Calculated properties

Formula; Space group; Case; Theory; Remark; Volume [Å³/atom]; expt.
ordered In0.2Al0.8As0.2Sb0.8; R3m; -; PBEsol; -; 28.9; -
Sn2CN4; Aea2; -; r²SCAN; -; 19.0; -
K2CdSnS4; I-42m; +1% biaxial strain in the (110) plane; LDA; -; 23.8; -
Ba3Au2Cd2As4; P-3m1; -; PBEsol; -; 26.6; -
gudmundite (FeSbS); -; -; LDA; -; 15.6; volume = 16.63 Å³/atom (diffraction)
Sc2Pd2LiAu; Amm2; -; r2SCAN+SOC; -; 17.2; -
BaS3; Aea2; +2.4% uniaxial strain along [010]; r²SCAN; -; 28.7; unstrained BaS3 (P21212): volume = 24.16 Å³/atom (diffraction)
KInMo2O8; P-3m1; -; PET-OMat-S (machine-learned potential); -; 18.7; KInMo2O8 (Pnma): volume = 15.81 Å³/atom (diffraction)
TiV2TaC4; R3m; -; SOGGA11; -; 10.1; -
RbCdTlCl6; P312; -; PET-MAD-S 1.6 (machine-learned potential); -; 32.7; -
layered hexagonal MgMoN2; -; at 6 GPa; TM; -; 9.4; MgMoN2 (P63/mmc) at ambient pressure: volume = 9.68 Å³/atom (298 K, diffraction)
Li2HgSiS3Te; Cm; -; PBEsol; -; 22.3; -
rhombohedral Al4C3; R-3m; -1.5% uniaxial strain along [1-100]; optB88-vdW; -; 11.5; unstrained Al4C3 (R-3m): volume = 11.42 Å³/atom (diffraction)
Cd3Pt4Li; I4/mmm; -; BEEF-vdW; -; 17.2; -
ordered Mg0.4Hg0.2Zn0.4O; R3m; -; HSEsol+SOC; -; 12.5; -
Er2BiS2; I4/mmm; -; r²SCAN; doubtful; 27.5; -